Computed values

PBE+U run on CaGd₄Pd₂Zn in I4/mcm finished: largest spin moment on one atom = 7.080 μB
GGA-PBE run on CsMnCl3 in R-3m, +3% uniaxial strain along [1-100] (remark: not the ground state) finished: largest spin moment on one atom = 4.826 μB
revTPSS run on SbFeO₃ in R3c finished: largest spin moment on one atom = 3.757 μB
HSE run on Bi2Mn2O3Se2 in I4/mmm (remark: not the ground state) finished: largest spin moment on one atom = 3.971 μB
HSEsol run on MnFeSSe, atomically thin sheet (remark: doubtful) finished: largest spin moment on one atom = 3.862 μB
r²SCAN run on VFe₅O₈ in C2/m finished: largest spin moment on one atom = 4.000 μB
GGA-PBE run on beta-titanium trichloride in P6₃/mcm finished: largest spin moment on one atom = 0.164 μB
GGA-PBEsol run on Mg₂Mn₃AlS₈ in R3̄m finished: largest spin moment on one atom = 2.195 μB
PBE+U run on Rb₂CdCoF₆ in Cmmm finished: largest spin moment on one atom = 2.810 μB
r²SCAN run on CsCo₂Ta₃O₁₀ in P4/mmm finished: largest spin moment on one atom = 2.700 μB
HSE run on CdMnTe₂ in Cm, +1.5% [100] uniaxial strain finished: largest spin moment on one atom = 4.428 μB
r²SCAN run on CrFeTeO₆ in P4₂nm finished: largest spin moment on one atom = 4.130 μB
GGA-PBE run on BiMn₂ScO₆ in R3, biaxial ε∥ = -1.6%, (0001) plane (remark: doubtful) finished: largest spin moment on one atom = 3.996 μB, energy relative to the unstrained cell = 5.652 meV/atom
PBE+U run on Na₂CoS₂O₆ in C2/m finished: largest spin moment on one atom = 2.740 μB
PBE+U run on Rb₃MnCu₂F₉ in P4/mmm finished: largest spin moment on one atom = 4.570 μB
r²SCAN run on Nb3VO8 in Cmmm, -1% uniaxial strain along [010] (remark: not the ground state; doubtful: the result may have an error that comes from the set-up or the analysis) finished: largest spin moment on one atom = 1.753 μB
r²SCAN run on K₂LaV₂O₇ in P2₁/m finished: largest spin moment on one atom = 0.890 μB
GGA-PBEsol run on EuNb₂O₆ in P4/mmm, -1% [001] uniaxial strain finished: largest spin moment on one atom = 6.414 μB, energy relative to the unstrained cell = 1.648 meV/atom, uniaxial stress, positive in tension = -3.741 GPa
r2SCAN+rVV10 run on MoVS₂Se₂ in P3m1 finished: largest spin moment on one atom = 1.004 μB
PBE+U run on Cs₂KMn₂F₉ in P6₃/mmc finished: largest spin moment on one atom = 3.950 μB
DFT-LDA run on manganese sulfide in R3̄m finished: largest spin moment on one atom = 4.293 μB; vs expt.: MnS (α, Fm-3m): ordered moment 5 μB (for Mn, 4.2 K)
LDA+U run on O'3-sodium nickel oxide (remark: not the ground state) finished: largest spin moment on one atom = 0.939 μB; vs expt.: ordered moment 1 μB (monoclinic Jahn-Teller distorted layered structure, powder, for Ni, neutron diffraction)
DFT-LDA run on calcite-type cobalt carbonate finished: largest spin moment on one atom = 2.367 μB
rev-vdW-DF2 run on Mn₂Sb₂O₅ in P3̄m1, at a pressure of 3 GPa finished: largest spin moment on one atom = 4.383 μB